Computed values

| crystal | space group | system | expt. | functional | remark | result |
|---|---|---|---|---|---|---|
| monoclinic ordered In0.25Ga0.25Al0.5Sb | #8 | - | - | PBEsol | - | volume per atom 30.3 Å³ per atom |
| trigonal Hf3PtS3Se5 | #156 | under biaxial strain of -2% in the (0001) plane | - | rVV10 | - | lowest q = 0 optical phonon frequency ν_opt (minus sign if imaginary) 16.47 cm⁻¹ |
| RuRhP | F-43m | - | - | LDA | - | volume per atom 13.6 Å³ per atom |
| tetragonal ScSbO4 | #88 | - | - | r²SCAN | - | volume per atom 11.2 Å³ per atom |
| monoclinic ordered Ba0.5Sr2.5NiO4 | #5 | - | - | PBEsol | - | longitudinal sound velocity vl (polycrystalline) 5.275 km/s; transverse wave speed cT in a polycrystalline solid 2.921 km/s; Debye characteristic temperature from elastic data 388.2 K |
| RbMgH2F | P4/mmm | +2.25% uniaxial strain along [110] | - | SOGGA11 | without LO-TO splitting | highest optical phonon frequency at Γ 798 cm⁻¹ |
| tetragonal CaMo2O4 | #141 | - | - | AM05 | doubtful: it includes the strain energy of another functional's geometry | formation energy from the elements -1.94 eV atom⁻¹ |
| Ga2SbSe4 | I4/m | on the lattice of Ga2SbS4 | - | PET-OMAD-S (machine-learned potential) | - | lowest q = 0 optical phonon frequency ν_opt (minus sign if imaginary) -69.01 cm⁻¹ |
| tetragonal Fe2CoGe | #123 | - | - | r²SCAN | doubtful | K0 140 GPa |
| cubic MgSc3O | #221 | under +3% shear between [110] and [001] | - | HSE06 | without LO-TO splitting | highest optical phonon frequency at Γ 407 cm⁻¹ |
| monoclinic Na2CaHfTe4 | #10 | external pressure of 4 GPa | - | revM11 | - | calculated lowest direct bandgap 5.027 eV |
| rhombohedral PbSc2HfO6 | #146 | - | - | HISS | - | calculated E_gap 4.79 eV |
| Cd2ZrO4 | Pbam | - | - | r2SCAN+D3(BJ)-ATM | - | me* 0.29 m_e |
| triclinic IrSnSe4 | #2 | - | - | LAK | - | electronic density of states near the Fermi level (within about 0.4 eV) 0.582 states/eV per atom |
| trigonal HfZrTiS6 | #149 | cell parameters taken from HfZrTiSe6 | - | rVV10 | without LO-TO splitting | highest optical phonon frequency at Γ 301 cm⁻¹ |
| trigonal ordered In0.5Al0.5P | #156 | under biaxial strain of +3% in the (0001) plane | - | GFN1-xTB (tight binding) | - | volume per atom 24.8 Å³ per atom |
| tetragonal NaLi2AgI4 | #121 | -3% [110] uniaxial strain | - | PBEsol | - | lowest q = 0 optical phonon frequency ν_opt (minus sign if imaginary) 30.07 cm⁻¹; average high-frequency dielectric constant 3.526; zero-frequency electronic refractive index (directional average) 1.878 |
| tetragonal Y4RuAg3 | #123 | - | - | HSE06 | - | volume per atom 23.0 Å³ per atom |
| orthorhombic ordered Ta0.5Nb0.5AsO5 | #38 | cell parameters taken from TaNbV2O10 | - | r2SCAN+D3(BJ) | - | calculated E_gap 3.54 eV |
| orthorhombic ordered W0.25Mo0.75N | #25 | - | - | MACE-MPA-0 (machine-learned potential) | - | GH 205.0 GPa; Hill-averaged Young's modulus 530.1 GPa; νH 0.293; longitudinal sound velocity vl (polycrystalline) 7.948 km/s; transverse wave speed cT in a polycrystalline solid 4.303 km/s; Debye characteristic temperature from elastic data 666.0 K |
| orthorhombic Sc2Ni2Ge | #71 | under biaxial strain of +3% in the (010) plane | - | MS1 | - | calculated E_gap 0.00 eV |
| Ca2AgPtIn4 | Amm2 | - | - | BLYP | doubtful: it includes the strain energy of another functional's geometry | formation energy from the elements -0.49 eV atom⁻¹ |
| L10 VPt | - | - | - | LDA | - | lowest q = 0 optical phonon frequency ν_opt (minus sign if imaginary) 178.4 cm⁻¹ |
| orthorhombic KInSe | #63 | - | - | BEEF-vdW | - | formation energy from the elements -0.83 eV atom⁻¹ |
| hexagonal Sr2PdCuAs2 | #187 | - | - | SCAN | - | volume per atom 22.9 Å³ per atom |
| trigonal WTiSiC3 | #156 | - | - | vdW-DF2 | - | calculated E_gap 0.00 eV |
| chalcopyrite ZnSnAs2 | - | - | volume = 25.04 Å³/atom (diffraction) | r²SCAN | - | volume per atom 25.3 Å³ per atom |
| cubic RhZnCu4 | #216 | - | - | r²SCAN | - | electron-phonon coupling strength λ 0.360; electronic mean free path at T = 300 K 7.383 nm |
| Sn4S3Se3Te2 | P3m1 | - | - | v2-sregTM | - | electronic density of states near the Fermi level (within about 0.4 eV) 0.249 states/eV per atom |
| hexagonal TiNiSi | #189 | - | - | MACE-MPA-0 (machine-learned potential) | - | GH 77.95 GPa; Hill-averaged Young's modulus 202.1 GPa; second-order elastic constant C11 241.6 GPa; second-order elastic constant C12 101.3 GPa; second-order elastic constant C13 144.4 GPa; second-order elastic constant C33 230.6 GPa |
| monoclinic TiSi3O8 | #12 | - | - | HSE06 | - | calculated lowest direct bandgap 3.564 eV |
| orthorhombic MgCuO2 | #67 | +3% [010] uniaxial strain | - | r2SCAN+D3(BJ) | - | electronic density of states near the Fermi level (within about 0.2 eV) 0.260 states/eV per atom; strain energy 5.418 meV atom⁻¹; tension-positive uniaxial stress 5.921 GPa |